DFT results

PbCdSe2 in P-4m2
functional: CAM-B3LYP
calculated smallest direct gap: 3.947 eV

Cu2CdSnSSe3 in Cm, +3% uniaxial strain along [010]
functional: HSE06
calculated smallest direct gap: 0.748 eV
energy relative to the unstrained cell: 4.523 meV/atom
uniaxial stress, positive in tension: 2.046 GPa

LiO in P-6m2, +4.5% shear strain between [0001] and [11-20]
functional: GLLB-SC
calculated smallest direct gap: 4.518 eV
experimental value: unstrained LiO (P63/mmc): optical gap = 3.0 eV (powder, 295 K, UV/Vis diffuse reflectance)

chalcopyrite MgP2Si
functional: HSE06
calculated smallest direct gap: 2.008 eV
experimental value: band gap = 2.34 eV (chalcopyrite, UV-vis-NIR transmittance)

CsFr3H4Pt2 in Amm2, +3% biaxial strain in the (100) plane
functional: LDA
calculated smallest direct gap: 1.262 eV

BeHg4Te5 in I-4
functional: HSE06
calculated smallest direct gap: 0.648 eV

Ge2Lu2O7 in C2/m, on the lattice of Lu2Si2O7
functional: r2SCAN
calculated smallest direct gap: 4.638 eV

defect chalcopyrite CdIn2Te4, at 2 GPa
functional: vdW-DF3-opt2
calculated smallest direct gap: 0.742 eV
experimental value: CdIn2Te4 (I-4) at ambient pressure: smallest direct gap = 1.25 eV (293 K, unpolarized, optical absorption)

CoPSe in P213, on the lattice of RhPSe
functional: LDA
calculated smallest direct gap: 0.995 eV

GaInLi2Se4 in I-4, at 1.5 GPa
functional: optB88-vdW
calculated smallest direct gap: 1.749 eV

AuBiO2 in C2/m
functional: revPBE0
calculated smallest direct gap: 3.519 eV

Zr4Se7S in Cm
functional: HSE06
calculated smallest direct gap: 1.134 eV

As2Be2Sr in P-3m1
functional: SOGGA
calculated smallest direct gap: 0.947 eV

AgS4YZr in Imma
functional: GW (G₀W₀@r²SCAN)
calculated smallest direct gap: 1.524 eV

Ba2S6TiZr in Fm-3m
functional: HSE06
calculated smallest direct gap: 0.744 eV

As2Se3 in C2/m, +3% uniaxial strain along [100]
functional: HSE06+D3(BJ)
calculated smallest direct gap: 1.107 eV
energy relative to the unstrained cell: 2.779 meV/atom
uniaxial stress, positive in tension: 1.199 GPa
experimental value: unstrained As2Se3 (phase not stated): smallest direct gap = 2.2 eV (single crystal, optical absorption and photoconduction)

Li3NbO4 in I4/mmm, at 4.5 GPa
functional: r²SCAN+SOC
calculated smallest direct gap: 1.663 eV

Ba3SrTa2O9 in P-3m1, -2% biaxial strain in the (0001) plane
functional: r2SCAN
calculated smallest direct gap: 4.079 eV

HfPt4S10 in C2/m, on the lattice of HfSn4S10
functional: GW (G₀W₀@r²SCAN)
calculated smallest direct gap: 2.046 eV

Ga3InP3Sb in R3m, +1% biaxial strain in the (0001) plane
functional: r²SCANh
calculated smallest direct gap: 0.445 eV

CdPb3Se2Te2 in R3m
functional: HSE06
calculated smallest direct gap: 1.687 eV
hole mass (harmonic mean over directions): 0.500 m_e

Cl2HfI4K2 in C2/m, +2.4% uniaxial strain along [001]
functional: GW (G₀W₀@r²SCAN)
calculated smallest direct gap: 4.400 eV

Cu2KNaSe2 in P-3m1, -3% biaxial strain in the (0001) plane
functional: HSE06
calculated smallest direct gap: 1.211 eV
energy relative to the unstrained cell: 19.47 meV/atom
mean in-plane stress, positive in tension: -4.960 GPa

ordered In0.8Al0.2N in R3m, -3% uniaxial strain along [1-100]
functional: HISS
calculated smallest direct gap: 1.688 eV
energy relative to the unstrained cell: 7.568 meV/atom
uniaxial stress, positive in tension: -5.524 GPa

AsBO4 in F-43m, on the lattice of BNbO4
functional: HSE06
calculated smallest direct gap: 3.506 eV

CGe2Hf3Pt3 in I-4m2, on the lattice of Ti3Pt3Ge2C
functional: HSE06
calculated smallest direct gap: 0.867 eV

O3Sc2 in Pbcn, on the lattice of In2O3
functional: HSE06
calculated smallest direct gap: 5.317 eV
experimental value: unstrained O3Sc2 (cubic, Ia-3): band gap = 6.0 eV

Al2Te3 in I41md
functional: HSE06
calculated smallest direct gap: 2.699 eV
experimental value: Al2Te3 (hexagonal, P63mc): band gap = 2.3 eV

AlAs3Ga3N in Pmm2, on the lattice of Ga3AlNP3
functional: GW (G₀W₀@HSE06)
calculated smallest direct gap: 1.287 eV

Al2GaInNSb3 in Amm2
functional: vdW-DF2
remark: doubtful: the gap is so narrow that the bands may be crossed or inverted
calculated smallest direct gap: 0.165 eV

chalcopyrite ZnGeP2 in I-42d, -0.5% biaxial strain in the (110) plane
functional: HSEsol+SOC
calculated smallest direct gap: 1.852 eV
energy relative to the unstrained cell: 0.594 meV/atom
mean in-plane stress, positive in tension: -0.979 GPa
experimental value: unstrained ZnGeP2 (I-42d): smallest direct gap = 2.34 eV (300 K, reflectance spectra)

CdHg2MgTe4 in I-4
functional: SCAN
calculated smallest direct gap: 0.492 eV